Ni2Ti2GeSi3 (space group #6) (+2% biaxial strain in the (001) plane) was studied in DFT-LDA, where its cell volume per atom equals 14 Å3/atom.
Within r²SCAN, Hf5B4N (space group #166) is found to have a DOS near E_F (about ±0.2 eV) of 0.354 states/eV per atom.
SnHfSr2O6 (space group #87) was studied in SCAN, where its theoretical E_g^dir equals 4.909 eV.
Within GGA-PBE, an atomically thin sheet of SnSeTe (on the lattice of MoSeTe) is found to have an average nearest-neighbor distance ⟨d_NN⟩ of 2.989 Å, a distance between the outermost atomic planes of 5.125 Å and an average Sn-site bond length (6 nearest neighbors) of 3.100 Å.
Au2AgBi (space group P-6m2) was studied in PET-OMat-S (machine-learned potential) (remark: without LO-TO splitting), where its highest phonon wavenumber at q = 0 (without LO–TO splitting) equals 153 cm⁻¹.
Within DFT-LDA, Bi3AgNa2S6 (space group #12) (-0.5% biaxial strain in the (001) plane) is found to have a direction-averaged hole mass m_h (harmonic mean) of 0.454 m_e.
WHf4Si5 (space group #166) (at 12 GPa) was studied in PW91, where its cell volume per atom equals 17 Å3/atom.
ZnHgSSe (space group #160) (+2% biaxial strain in the (0001) plane, other dimensions held) was studied in GGA-PBEsol, where its theoretical E_gap equals 0.0 eV.
Within r²SCAN, half-Heusler ScNiSb (space group F-43m) is found to have a cell volume per atom of 19 Å3/atom.
Hf4S3SeTe4 (space group P3m1) was studied in GGA-PBE, where its DOS near E_F (about ±0.4 eV) equals 0.191 states/eV per atom.
Within PBEsol+D3(BJ), AlGa5N6 (space group #8) (+1.5% biaxial strain in the (100) plane) is found to have a direction-averaged hole mass m_h (harmonic mean) of 0.439 m_e.
Within GFN1-xTB (tight binding), SnSi9 (space group #82) is found to have a c13 of 65.11 GPa, a c33 of 128.8 GPa, a c44 of 54.01 GPa, a VRH Poisson's ratio of 0.284, a Vickers hardness (empirical model) of 6.561 GPa and an isotropic aggregate V_P of 7.275 km/s.
As measured, Ni2SiO4 (Fd-3m) has a volume of 9.30 Å³/atom (293 K, diffraction). Within GGA-PBE, gamma-Ni2SiO4 (no spin) is found to have a cell volume per atom of 10 Å3/atom.
Nb2SeS (space group #187) was studied in GGA-PBEsol, where its frequency of the lowest Γ-point optical mode (negative values denote imaginary frequencies) equals 150.4 cm⁻¹.
Within GGA-PBE, Mn2DyHo4Sb (space group #140) is found to have a lattice parameter a of 7.702 Å and a unit-cell parameter c of 13.54 Å.
Hg3Cd3S5Se (space group #156) was studied in GGA-PBEsol, where its E_form equals -0.4 eV per atom.
In experiments on unstrained CdTe (F-43m), the volume is 34.01 Å³/atom (diffraction). zinc-blende CdTe (space group F-43m) (+0.5% uniaxial strain along [111]) was studied in GGA-PBEsol, where its cell volume per atom equals 34 Å3/atom.
Within PBE+D3(BJ), GaIn3TeSe3 (space group #156) is found to have a frequency of the lowest Γ-point optical mode (negative values denote imaginary frequencies) of 13.15 cm⁻¹.
An atomically thin sheet of PbO (+2% uniaxial strain along a shortest lattice vector, other dimensions held) was studied in SevenNet-0+D3(BJ) (machine-learned potential), where its frequency of the lowest Γ-point optical mode (negative values denote imaginary frequencies) equals -68.61 cm⁻¹.
Within PET-OMat-S (machine-learned potential), NiFeMn (space group #156) is found to have a K_0 of 108 GPa.
An atomically thin sheet of WTe2 (+1.6% uniaxial strain in its plane, at right angles to a shortest lattice vector) was studied in HSE06@PBE, where its theoretical E_g^dir equals 1.567 eV.
Experimentally, unstrained In2O3 (Ia-3) has a band gap of 2.6 eV (298 K, indirect). In2O3 (space group Pbca) (+1.5% shear strain between [100] and [001]) was studied in GGA-PBEsol, where its theoretical E_gap equals 1.0 eV.
GeSi2N4 (space group #6) (-1.6% uniaxial strain along [001]) was studied in GGA-PBEsol, where its effective mass of electrons equals 0.42 m_e.
Within DFT-LDA, SnBaO2 (space group #99) (remark: without LO-TO splitting) is found to have a highest phonon wavenumber at q = 0 (without LO–TO splitting) of 333 cm⁻¹.